Computed values

SnSTe (P3m1), sheet, 3 layers by r²SCAN+D3(BJ) (remark: doubtful) → electron work function 5.71 eV
Zr2CSn MAX phase, (11-20) facet, 8.4 Å film by DFT-r2SCAN → electron work function 3.48 eV
monoclinic PdSb2 (#15), (001) facet, 9.0 Å film by DFT (LDA) → electron work function 4.73 eV
beta-brass (ZnCu), (110) facet, 10.3 Å film by DFT-PBEsol → electron work function 4.79 eV
tetragonal Al4CuPt (#97), (100) facet, 6.0 Å film by DFT (LDA) → electron work function 4.55 eV
monoclinic W2NbS4Se2 (#8), 2D form, 2 layers by r²SCAN+rVV10+SOC (remark: doubtful) → electron work function 5.95 eV
orthorhombic Ni2CoSi6 (#71), (100) facet, 5.7 Å film by DFT-PBEsol → electron work function 4.98 eV
CuAu3, (111)-oriented film, about 9 Å thick, with Mg for the outermost Au by optB86b-vdW → electron work function 4.22 eV
monoclinic CuAu4 (#12), (001) facet, 11.7 Å film by DFT-PBE → electron work function 5.03 eV
orthorhombic FeNi (#59), (100) facet, 7.5 Å film by DFT (LDA) → electron work function 4.14 eV
hexagonal W2GeSi (#187), (11-20) facet, 6.3 Å film by DFT-PBE → electron work function 4.24 eV
Ba-122 (Fe2BaAs2), (101) facet, 7.6 Å film by DFT-PBE (remark: doubtful) → electron work function 3.15 eV; vs observed: Fe2BaAs2 (122-type iron arsenide, I4/mmm): work function 1.8 eV ((001) face, photoemission spectroscopy)
BaSi, (100) film, about 7 Å thick, with Sr for the outermost Ba by r²SCAN+D4 → electron work function 3.49 eV
hexagonal close-packed Ru, (0001) facet, 4.2 Å film by DFT-PBEsol → electron work function 5.15 eV; vs observed: work function 5.52 eV (single crystal, (0001) face, photoemission)
monoclinic ZrHfSe2Te2 (#6), 2D form, 2 layers by DFT-PBE (remark: doubtful) → electron work function 4.83 eV
trigonal Ge3Si2C (#156), (11-20) facet, 5.6 Å film by PBE+D3(BJ) → electron work function 4.50 eV